{"compound": "manganese(II) molybdate", "space_group": "Cmmm, No. 65", "system": "+1% (010) biaxial strain", "method": "LDA", "first-shell Mo bond distance (max.) [Å]": 1.980, "strain component in the direction normal to (010) [%]": -0.399}
{"compound": "VPd3", "space_group": "Pm-3m, No. 221", "method": "PBEsol", "ΔE_f [eV/atom]": -0.24}
{"compound": "Al2Ga2NP3", "space_group": "R3m, No. 160", "method": "MACE-MPA-0 (machine-learned potential)", "cell volume per atom [Å³ per atom]": 18.6}
{"compound": "NiRu2", "space_group": "P-3m1, No. 164", "method": "PBEsol", "bulk modulus [GPa]": 291}
{"compound": "α-trisilicon tetranitride", "system": "+3.6% [0001]/[1-100] shear strain", "method": "SevenNet-0 (machine-learned potential)", "total energy per atom referenced to zero strain [meV/atom]": 4.992, "shear stress component [GPa]": 4.164}
{"compound": "Ge2SiC", "space_group": "Pmm2, No. 25", "system": "external pressure of 3 GPa", "method": "PBEsol", "average DOS within approximately ±0.2 eV of the Fermi level [states/eV per atom]": 0.145}
{"compound": "CaMnC2O6", "space_group": "R-3, No. 148", "system": "same cell size and shape as CaMgC2O6", "method": "r2SCAN", "average distance from each atom to its closest neighbor [Å]": 1.475, "mean distance between the manganese site and the 6 closest atoms [Å]": 2.132}
{"compound": "CoNi2Cu", "space_group": "P-6m2, No. 187", "system": "same cell size and shape as CoAg2Cu", "method": "r2SCAN", "magnetic moment per atom [μB/atom]": 0.90}
{"compound": "ordered Ta0.5Nb0.5Co2", "space_group": "F-43m, No. 216", "system": "moments aligned ferromagnetically", "method": "PBEsol", "ΔE_f [eV/atom]": -0.23}
{"compound": "BaCaMn2O6", "space_group": "P4/mmm", "method": "PET-OMat-S (machine-learned potential)", "remark": "not the ground state", "modulus of rigidity (Hill average) [GPa]": 67.68, "VRH Young's modulus [GPa]": 170.7, "elastic tensor component C11 [GPa]": 237.7, "elastic tensor component C12 [GPa]": 46.62, "elastic tensor component C13 [GPa]": 71.14, "elastic tensor component C33 [GPa]": 218.9}
{"compound": "ordered AlP0.25As0.75", "space_group": "Pmm2, No. 25", "method": "r2SCAN", "v_t (polycrystal) [km s⁻¹]": 3.715, "Debye temperature from elastic wave velocities [K]": 437.0}
{"compound": "AuCuSn2", "space_group": "P-3m1", "system": "-0.8% biaxial strain in the (0001) plane", "method": "LDA", "computed band gap [eV]": 0.00}
{"compound": "ordered Mg0.75Zn0.25O", "space_group": "Pm-3m, No. 221", "system": "+1.2% [001]/[110] shear strain", "method": "GW (G0W0 from PBE)", "computed band gap [eV]": 4.24}
{"compound": "TiAl3", "space_group": "I4/mmm", "system": "on the lattice of HfAl3", "method": "PBEsol", "average DOS within approximately ±0.2 eV of the Fermi level [states/eV per atom]": 0.370}
{"compound": "hexagonal zinc telluride", "space_group": "P63mc, No. 186", "system": "under uniaxial strain of -1% in the [0001] direction", "method": "PBE", "total energy per atom referenced to zero strain [meV/atom]": 0.623, "uniaxial stress (tension positive) [GPa]": -0.675}
{"compound": "indium(II) selenide", "space_group": "I4/mcm, No. 140", "method": "PET-OMAD-S (machine-learned potential)", "remark": "without LO-TO splitting", "highest optical phonon frequency at Γ [cm^-1]": 230, "experiment": "InSe (gamma (layered), R3m): highest zone-centre phonon 227 cm⁻¹ (Raman)"}
{"compound": "KTiH3", "space_group": "Pm-3m, No. 221", "method": "PBE", "remark": "not the ground state", "max. atomic spin moment m_s [Bohr magnetons]": 1.014}
{"compound": "AgCd2AlS4", "space_group": "Pmn21, No. 31", "method": "PBE", "effective mass of electrons [m0]": 0.18}
{"compound": "TaAgCo2", "space_group": "P4/mmm, No. 123", "method": "PBEsol", "cell volume per atom [Å³ per atom]": 13.1}
{"compound": "ordered Ge0.25Si0.75O2", "space_group": "Immm, No. 71", "method": "GW (G0W0 from PBEsol)", "computed band gap [eV]": 6.58}
{"compound": "ordered Ge1.5Si1.5N4", "space_group": "C2, No. 5", "system": "under uniaxial strain of +0.8% in the [001] direction", "method": "PBEsol", "remark": "without LO-TO splitting", "highest optical phonon frequency at Γ [cm^-1]": 907}
{"compound": "HScO2", "space_group": "Pa-3, No. 205", "method": "PBE", "computed min. direct gap [eV]": 4.120}
{"compound": "indium(II) sulfide", "space_group": "Fm-3m, No. 225", "method": "LDA", "average DOS within approximately ±0.2 eV of the Fermi level [states/eV per atom]": 0.490, "Fermi velocity averaged over the Fermi surface [10⁵ m/s]": 7.915}
{"compound": "ZrTa2C3", "space_group": "P21/m, No. 11", "method": "LDA", "average DOS within approximately ±0.4 eV of the Fermi level [states/eV per atom]": 0.292}